Computed values

According to optB86b-vdW, chromium replacing tungsten (Cr(W)) in trigonal Ti2WSiC4 [P3m1] (1-in-4 replacement) (remark: doubtful: the average over energy may be far from the value at the Fermi level itself, and can even change the other way) has an average DOS within approximately ±0.4 eV of the Fermi level of 0.295 states/eV per atom and a spin polarization near EF of 4.13 %.
At the PBEsol+U level, rhenium replacing nickel (Re(Ni)) in 2H-NiBaO3 [P63/mmc] (1-in-6 replacement) shows a M_tot per cell of 3 μB and a largest local magnetic moment (spin contribution) of 1.499 μB.
According to r2SCAN+rVV10, lead replacing bismuth (Pb(Bi)) in C15 Bi2Rb (1-in-16 replacement) (remark: doubtful: it includes the strain energy of another functional's geometry) has an energy of substitution of 0.42 eV.
According to HSE12s, rhombohedral Mo3Ta2(0001) surface [R-3m] (13.9 Å thick film) has a calculated band gap of 0.00 eV.
At the DFT (PBEsol) level, the (100) surface of MnNiCu2 [I-4m2] (3.6 Å film) shows a total magnetic moment per atom of 1.14 μB/atom.
At the MACE-MPA-0 (machine-learned potential) level, the (110) surface of Sc4Te4Se [C2/m] (11.3 Å film) shows a surface energy γ of 0.82 J/m2.
At the HSEsol level, tetragonal Nb5Se4 [I4/m] shows a calculated band gap of 0.00 eV. When it is measured, the band gap is 0 eV (a metal, no gap).
At the hybrid DFT (HSE06) level, a neutral Zn-on-Mg antisite in MgZn2Te3 [Cmc21] (24-atom cell, from the pure elements) shows a ΔEf of 0.86 eV.
According to MACE-MPA-0 (machine-learned potential), gold replacing platinum (Au(Pt)) (site 2 of 3) in tetragonal AlPt3 [P4/mbm] (1-in-24 replacement) has an energy of substitution of 0.58 eV.
According to DFT (PBEsol), monoclinic Au5Ni [C2/m] (remark: without LO-TO splitting) has a maximum zone-center phonon frequency (no LO-TO splitting) of 205 cm-1.
According to DFT (r2SCAN), Pd substituting for Au in AuCu2Zn [I4/mmm] (1 in 8) has an average DOS within approximately ±0.4 eV of the Fermi level of 0.281 states/eV per atom.
According to HISS+SOC, orthorhombic RbC(010) surface [Pnma] (7.0 Å thick film) has a VBM depth below vacuum of 4.26 eV.